Simulation summary

A freestanding sheet of beta-GaS (3 layers) was studied in revPBE+D3, where its electron affinity equals 3.68 eV. Al3 As2 P1 in I4̄m2 was studied in DFT (r2SCAN), where its calculated lowest direct bandgap equals 2.164 eV. Within DFT-PBEsol, the neutral ruthenium vacancy in FeSi-type RuSi (32-atom cell, Si-rich) (remark: doubtful: it includes the strain energy of another functional's geometry) is found to have a formation enthalpy of 0.40 eV. Within DFT (LDA), Zn substituting for Ga in GaAlO3 in R32 (1 in 8) is found to have a calculated maximum bandgap in the neighbourhood of the Fermi energy of 3.561 eV and a calculated energy gap between occupied and unoccupied states of 0.000 eV. Experimentally, GaAlO3 (alloy, R-3c) has a band gap of 6.45 eV (film, XPS energy-loss onset). Within SevenNet-0 (machine-learned potential), F1 Nb1 O7 Sb2 in Cmmm (remark: doubtful: the cell and its end members may not have kept one structure) is found to have a ΔH_mix relative to Sb₃O₇F (Cmmm) and Nb₃O₇F (Cmmm) of 43.07 meV per atom. A freestanding sheet of rhombohedral MoS₂ (3 layers) was studied in DFT (r2SCAN), where its calculated bandgap energy equals 1.08 eV. Within PET-MAD-S 1.6 (machine-learned potential), PtZnGa8 in C222 (remark: without LO-TO splitting) is found to have an ω_max(Γ) of 233 1/cm. Within DFT-PBE, the (001) surface of HfZr2N3 in I4/mmm (13.6 Å film) is found to have a calculated bandgap energy of 0.00 eV. wurtzite InN (101̄0) in P6₃mc (12.4 Å film) was studied in DFT (r2SCAN), where its electron affinity equals 4.86 eV. Measurements on InN (P63mc) find an electron affinity of 5.8 eV (approximate). Within DFT-PBEsol, corundum V₂O₃ (0001) in R3̄c (7.1 Å film) (remark: doubtful) is found to have a net magnetic moment μ of 0.19 Bohr magnetons per atom. Within DFT-PBEsol, Mo1 W1 in Cmmm is found to have an a-axis lattice constant of 3.141 angstrom, a unit-cell parameter b of 4.449 angstrom, a lattice constant c of 4.450 angstrom, a theoretical density of 14.94 g/cm3, a nearest-neighbor distance averaged over all atoms of 2.723 angstrom and a minimum distance between any two atoms of 2.723 angstrom. Within PBE+D3(BJ), a neutral germanium-on-gallium antisite defect (4-fold site) in alpha-Ga₄GeO₈ (26-atom cell, from the pure elements) (remark: doubtful: it includes the strain energy of another functional's geometry) is found to have a formation enthalpy of 1.75 eV. A neutral gallium-on-arsenic antisite defect in Al2 As1 Ga2 N3 in P3m1 (32-atom cell) was studied in DFT-PBE, where its average outward displacement of the defect's nearest neighbors equals -0.042 angstrom and its maximum host-atom displacement Δr_max equals 0.145 angstrom. The (110) surface of chalcopyrite CuInS2 in I-42d (7.9 Å film) was studied in revPBE, where its electron affinity equals 4.29 eV. In the lab, CuInS2 (chalcopyrite, I-42d) shows an electron affinity of 4.04 eV. The (100) surface of alpha-cristobalite-like CO2 in P41212 (8.2 Å film) was studied in DFT (LDA), where its ionization potential equals 9.15 eV. hexagonal RhB was studied in DFT-PBEsol, where its V/N equals 10.0 Å³/atom.